Computed values

Formula & Space group & System & Theory & Remark & Result & measured \\
\hline
As1 O2 S4 Sb3 & #8 & - & r2SCAN+D3(BJ) & doubtful & ⟨ε$_∞$⟩ 10.55; orientationally averaged refractive index in the long-wavelength limit 3.248 & - \\
Au2 In1 La1 O4 & #164 & - & DFT (PBEsol) & doubtful & ⟨ε$_∞$⟩ 6.116; orientationally averaged refractive index in the long-wavelength limit 2.473 & - \\
diamond (C) & - & +3% biaxial strain in the (110) plane & DFT (LDA) & - & ⟨ε$_∞$⟩ 5.911; orientationally averaged refractive index in the long-wavelength limit 2.431 & unstrained C (Fd-3m): electronic permittivity 5.7; unstrained C (diamond, Fd-3m): refractive index 2.4173 (298 K, type I) \\
Cd3 Mg1 S3 Se1 & #8 & - & DFT (r2SCAN) & - & ⟨ε$_∞$⟩ 5.113; orientationally averaged refractive index in the long-wavelength limit 2.261 & - \\
Cd1 Mg2 O4 Zn1 & #8 & - & EV93 & - & ⟨ε$_∞$⟩ 3.644; orientationally averaged refractive index in the long-wavelength limit 1.909 & - \\
Au1 Cs1 F6 & #148 & -3% biaxial strain in the (10-10) plane & GAM & - & ⟨ε$_∞$⟩ 2.620; orientationally averaged refractive index in the long-wavelength limit 1.619 & - \\
K1 O3 Ta1 & #221 & +1.2% uniaxial strain along [001] & DFT (r2SCAN) & - & ⟨ε$_∞$⟩ 4.925; orientationally averaged refractive index in the long-wavelength limit 2.219; Δn (n$_e$ − n$_o$) 0.008 & unstrained K1 O3 Ta1 (Pm-3m): electronic permittivity 4.3 (single crystal, infrared reflectivity), refractive index 2.2256 (single crystal, at 633 nm, refractive index at 1539 nm) \\
Hf1 O8 Si1 Zr2 & #121 & - & DFT (r2SCAN) & - & ⟨ε$_∞$⟩ 4.526; orientationally averaged refractive index in the long-wavelength limit 2.127; Δn (n$_e$ − n$_o$) -0.076 & - \\
Ag2 Br1 Cl1 & #65 & on the lattice of Na2BrCl & DFT (PBEsol) & doubtful & ⟨ε$_∞$⟩ 3.841; orientationally averaged refractive index in the long-wavelength limit 1.960 & - \\
Ba6Te2S3Se & C2 & - & r2SCAN+D4 & - & ⟨ε$_∞$⟩ 4.814; orientationally averaged refractive index in the long-wavelength limit 2.194 & - \\
Cu1 O2 Sc1 & #113 & - & r2SCAN+D3(BJ) & doubtful & ⟨ε$_∞$⟩ 6.482; orientationally averaged refractive index in the long-wavelength limit 2.546 & - \\
Br3 Cs2 F6 Rb1 & #12 & - & DFT (r2SCAN) & - & ⟨ε$_∞$⟩ 2.122; orientationally averaged refractive index in the long-wavelength limit 1.457 & - \\
Al3ScO6 & R-3 & - & DFT (r2SCAN) & - & ⟨ε$_∞$⟩ 3.503; orientationally averaged refractive index in the long-wavelength limit 1.872; Δn (n$_e$ − n$_o$) -0.021 & - \\
Cl1 Na1 O2 & #15 & +0.5% uniaxial strain along [001] & AK13 & - & ⟨ε$_∞$⟩ 2.226; orientationally averaged refractive index in the long-wavelength limit 1.492 & - \\
I2 K1 Li1 & #63 & - & DFT (PBEsol) & - & ⟨ε$_∞$⟩ 3.217; orientationally averaged refractive index in the long-wavelength limit 1.794 & - \\
Cd3PbSe4 & R3m & - & DFT (PBEsol) & doubtful & ⟨ε$_∞$⟩ 7.991; orientationally averaged refractive index in the long-wavelength limit 2.827 & - \\
orthorhombic LaInO3 & Pnma & - & r2SCAN+D4 & - & ⟨ε$_∞$⟩ 4.479; orientationally averaged refractive index in the long-wavelength limit 2.116 & - \\
Bi1 Ca1 O6 Sb1 Sr1 & #146 & - & r2SCAN+D4 & - & ⟨ε$_∞$⟩ 4.553; orientationally averaged refractive index in the long-wavelength limit 2.134; Δn (n$_e$ − n$_o$) -0.094 & - \\
Ag1 Se2 Y1 & #164 & - & DFT (PBEsol) & doubtful & ⟨ε$_∞$⟩ 11.44; average κ$_L$ at 300 K 1.028 W/(m K); lattice thermal conductivity perpendicular to the c axis at 300 K 1.127 W/(m K); c-axis κ$_{lat}$ at 300 K 0.830 W/(m K); average κ$_L$ at 300 K (isotopically pure) 1.031 W/(m K); orientationally averaged refractive index in the long-wavelength limit 3.383 & - \\
Br1 Cs2 F3 Sn1 & #107 & - & GAM & - & ⟨ε$_∞$⟩ 2.719; orientationally averaged refractive index in the long-wavelength limit 1.649; Δn (n$_e$ − n$_o$) -0.068 & - \\
CaAg2S2 & P-3m1 & - & DFT (r2SCAN) & doubtful & ⟨ε$_∞$⟩ 6.456; orientationally averaged refractive index in the long-wavelength limit 2.541 & - \\
F4 Lu1 S4 Sc3 & #107 & - & DFT (PBEsol) & doubtful & ⟨ε$_∞$⟩ 8.093; orientationally averaged refractive index in the long-wavelength limit 2.845 & - \\
La6 Mo1 O12 & #148 & -0.75% biaxial strain in the (10-10) plane & r2SCAN+D3(BJ) & - & ⟨ε$_∞$⟩ 4.599; orientationally averaged refractive index in the long-wavelength limit 2.145 & - \\
As1 O8 Sr3 V1 & #160 & - & PBEsol+U & - & ⟨ε$_∞$⟩ 3.617; orientationally averaged refractive index in the long-wavelength limit 1.902; Δn (n$_e$ − n$_o$) 0.016 & - \\